Simulation summary

sodium beta-alumina (NaAl11O17)
functional: MS2
elastic constant C33: 273 GPa
elastic constant C44: 41.6 GPa
elastic constant C66: 104 GPa
expt.: C33 230 GPa (beta alumina, single crystal, optical interferometry), C44 50 GPa (beta alumina, single crystal, inelastic neutron scattering), C66 108 GPa (beta alumina, single crystal, optical interferometry)

antifluorite Mg2Ge (Fm-3m)
functional: GGA-PBE
elastic constant C33: 108 GPa
elastic constant C44: 41.9 GPa
elastic constant C66: 41.9 GPa
expt.: C44 46.5 GPa (sound velocities)

chalcopyrite zinc tin diarsenide (#122)
functional: r2SCANh
elastic constant C33: 98.8 GPa
elastic constant C44: 48.4 GPa
elastic constant C66: 48.2 GPa

rock salt europium monoselenide
functional: PBE0
elastic constant C33: 106 GPa
elastic constant C44: 23.1 GPa
elastic constant C66: 23.1 GPa
expt.: C44 22.8 GPa (NaCl type, single crystal)